## Ga2GeS4 (I-4m2)
DFT (PBEsol) results
volume per atom: 18.3 Å³/atom

## MgPb3S4 (P4/mmm), +1% biaxial strain in the (001) plane
SCAN results
volume per atom: 25.1 Å³/atom

## GaNbO6Sr2 (I4/m)
r2SCAN meta-GGA results
volume per atom: 12.3 Å³/atom

## LaIrCu (Imma)
r2SCAN meta-GGA results
volume per atom: 18.3 Å³/atom

## Al4Co4MoNbTi2 (Cm)
vdW-DF2 results
volume per atom: 14.4 Å³/atom

## HgPbS2 (P-4m2)
PBE0 results
volume per atom: 30.6 Å³/atom

## rhombohedral LaNiO3, -1.2% uniaxial strain along [1-100]
DFT (PBEsol) results
remark: doubtful: the cells may differ in a second way, such as a distortion that only some of them made, so their differences needn't come from the stated change
volume per atom: 10.9 Å³/atom
lab value: unstrained LaNiO3 (R-3c): volume 11.30 Å³/atom (diffraction)

## Al5Mn2Sc (I4/mmm), -0.8% biaxial strain in the (001) plane
r2SCAN meta-GGA results
volume per atom: 15.3 Å³/atom

## As2CaCo2 (I4/mmm)
DFT (PBEsol) results
volume per atom: 15.7 Å³/atom

## C3Hf2Mo2 (R-3m)
r²SCAN+rVV10 results
volume per atom: 12.6 Å³/atom

## 2H-MoTe2 (P63/mmc), +1.5% biaxial strain in the (11-20) plane
r²SCAN+rVV10 results
volume per atom: 26.3 Å³/atom
lab value: unstrained MoTe2 (P63/mmc): volume 24.96 Å³/atom (diffraction)

## AlAuB4 (P6/mmm), at 9 GPa
r2SCAN meta-GGA results
volume per atom: 9.1 Å³/atom

## CoGeSr2 (R3m), -1% uniaxial strain along [0001]
DFT (PBEsol) results
volume per atom: 29.7 Å³/atom

## Cr5Rh (P4/mmm)
rMS-RPBEl results
remark: doubtful
volume per atom: 12.8 Å³/atom

## Na2ScBiSe2S2 (P2/m)
DFT (PBEsol) results
volume per atom: 23.1 Å³/atom

## Zn2SSe (Cm), -0.5% uniaxial strain along [100]
Stillinger-Weber (force field) results
volume per atom: 21.4 Å³/atom

## Au5BiIn4 (P3m1)
HSE06 hybrid DFT results
volume per atom: 23.5 Å³/atom

## MgO3V (R-3), no spin
DFT (PBEsol) results
volume per atom: 9.8 Å³/atom
lab value: MgO3V (Cmmm): volume 13.88 Å³/atom (diffraction)

## CsCl-type RhZr
DFT (PBEsol) results
volume per atom: 17.2 Å³/atom
lab value: volume 17.24 Å³/atom (diffraction)

## BaLa2O2 (I4/mmm), +1% biaxial strain in the (110) plane
AM05 results
remark: doubtful: it relaxed to a cell whose proportions differ from the given one's by over 8%
volume per atom: 32.3 Å³/atom

## O (P42/mnm)
r²SCAN+D3(BJ) results
volume per atom: 16.7 Å³/atom

## S4TaV (P-1)
r2SCAN meta-GGA results
volume per atom: 18.4 Å³/atom

## Cl6Cs2Ta (P-3m1)
MACE-MPA-0 (machine-learned potential) results
volume per atom: 33.1 Å³/atom
lab value: Cl6Cs2Ta (Fm-3m): volume 30.10 Å³/atom (200 K, diffraction)

## Al4CaCuPtSr (C2), C2 order
PET-OMAD-S (machine-learned potential) results
volume per atom: 20.3 Å³/atom